Computed values

PBE+D3(BJ) gives Ga3Sb3Se4Te5 (space group Cm) a ΔE$_f$ of -0.22 eV per atom.
Measurements on CuSnF6 (R-3) find a volume of 13.12 Å³/atom (diffraction). GGA-PBEsol gives CuSnF$_6$ (space group R-3, #148) an average volume per atom of 13.4 Å^3/atom.
GGA-PBE predicts that Ga$_5$AlP$_6$ (space group Cm, #8) (+2.25% shear strain between [001] and [010]) (remark: doubtful: the result may have an error that comes from the set-up or the analysis) has a direction-averaged hole mass m$_h$ (harmonic mean) of 0.235 mₑ.
GGA-PBE gives ordered AgSe$_{0.5}$S$_{0.5}$ (space group R-3m, #166) a ΔE$_f$ of 0.03 eV per atom.
GGA-PBE predicts that NiRhAl$_3$ (space group P3m1, #156) has an average volume per atom of 14.9 Å^3/atom.
GGA-PBEsol predicts that AlGeSiO$_6$ (space group P2, #3) (remark: doubtful: it includes the strain energy of another functional's geometry) has a ΔE$_f$ of -2.07 eV per atom.
LAK predicts that Si2GeSn (space group P-4m2) (-1.5% biaxial strain in the (001) plane) has a calculated band gap of 0.70 eV.
As measured, unstrained Ba2Ti2Fe2As4O (I4/mmm) has a band gap of 0 eV (a metal, no gap). rSCAN gives Ba2Ti2Fe2As4O (space group I4/mmm) (+3.6% biaxial strain in the (001) plane) (remark: doubtful) a calculated band gap of 0.00 eV.
GGA-PBE predicts that BiFe$_2$AlO$_6$ (space group R3, #146) (-4.5% biaxial strain in the (0001) plane) has a calculated E$_g$^dir of 0.630 eV.
LAK gives In$_2$AlP$_2$As (space group P3m1, #156) a ΔE$_f$ of -0.50 eV per atom.
MACE-MPA-0 (machine-learned potential) predicts that CsNbO3 (space group R3m) (remark: without LO-TO splitting) has a highest Γ-point phonon frequency of 646 cm^-1.
HSE predicts that a sheet of CdSn2O3 (on the lattice of MgSn2O3) has a calculated E$_g$^dir of 2.114 eV.
MEAM (force field) gives MnFeCo$_2$ (space group I-4m2, #119) (remark: not the ground state) a wavenumber of the lowest-lying optical phonon at the Brillouin zone centre (negative if imaginary) of 174.7 cm^-1.
GGA-PBEsol predicts that Ba$_4$Y$_2$ScInSe$_{10}$ (space group Cm, #8) has a direction-averaged hole mass m$_h$ (harmonic mean) of 0.459 mₑ.
PBE+D3(BJ) gives WTiS2Se2 (space group P-6m2) a ΔE$_f$ of -0.92 eV per atom.
When ZnSnO3 (phase not stated) is measured, the band gap is 3.5 eV (1e+20 carriers per cm³). LDA+U gives ZnSnO$_3$ (space group R32, #155) (at 2.5 GPa) a calculated band gap of 1.67 eV.